Calculated properties

cubic perovskite BaMoO3 [Pm-3m] by DFT (r2SCAN) -> maximum hopping amplitude t_max of the frontier d bands 0.384 eV, frontier d-level spread 0.00 eV, energy width W of the d bands nearest the Fermi level 3.49 eV, electronic dimensionality from the connectivity of the dominant hopping integrals 3
Fe2MoO6 [R3m] by hybrid DFT (HSE06) -> theoretical smallest valence-to-conduction band separation at the same k-point 3.49 eV, crystal density 4.10 g/cm³, formation energy with respect to competing phases 77 meV per atom
orthorhombic magnesium molybdate (MgMoO₄) [Cmcm], no spin by DFT (r2SCAN) -> mean atomic volume 13 Å³/atom [expt.: MgMoO4 (C2/m): volume 13.23 Å³/atom (293 K, diffraction)]
triclinic tellurium trioxide (TeO₃) [P1̄] by DD-r2SCANH with spin-orbit coupling -> theoretical band-gap energy 3.6 eV [expt.: TeO3 (VF3-type rhombohedral (phase I, beta-TeO3), R-3c): band gap 3.25 eV (powder)]
orthorhombic gallium(II) selenide (GaSe) [Pnnm] by vdW-DF-cx -> ΔEf -0.5 eV atom⁻¹ [expt.: GaSe (P-6m2): formation enthalpy -159 kJ/mol, or -0.824 eV/atom (298 K)]
monoclinic RuPtP₄ [P2₁] by r2SCAN+rVV10 -> bulk modulus B 188 GPa
monoclinic LiTi₂WN₅ [Cm], no spin by DFT (r2SCAN) -> mean atomic volume 10 Å³/atom
tetragonal ScMgMn₂Ge₂ [P4mm] by DFT (r2SCAN) -> energy of the lowest non-ferromagnetic order relative to the ferromagnetic state -79 meV per magnetic atom
PtZrIrS5 [P2/m] by r2SCAN+rVV10 -> mean atomic volume 20 Å³/atom
orthorhombic Ba₃SrO₃ [Pmmn] by DFT (r2SCAN) -> crystal density 4.69 g/cm³, formation energy with respect to competing phases 55 meV per atom, cohesive energy Ec 4.73 eV atom⁻¹, total density of states (TDOS) at EF 0.21 per eV per atom
monoclinic LiCuMgCrO₄ [P2/m] by r2SCAN+U -> theoretical smallest valence-to-conduction band separation at the same k-point 1.18 eV
trigonal V₄MnNiIrSn [P3̄m1] by DFT (r2SCAN) -> ΔEf -0.3 eV atom⁻¹
LiYZr2N4 [R-3m] by r2SCAN+rVV10 -> total magnetic moment per atom 0.0 μB per atom
(101̄0)-oriented rhombohedral ZnMn₆O₇ surface [R3] by r2SCAN+U -> surface energy γ 1.3 J/m^2
tetragonal Ca₄MgPtSi₂ [I4/mcm] by DFT (r2SCAN) -> bulk modulus B 55 GPa
rhombohedral La₂GeS [R3̄m] by r2SCAN+rVV10 -> crystal density 5.63 g/cm³, formation energy with respect to competing phases 37 meV per atom, cohesive energy Ec 5.62 eV atom⁻¹, total density of states (TDOS) at EF 0.23 per eV per atom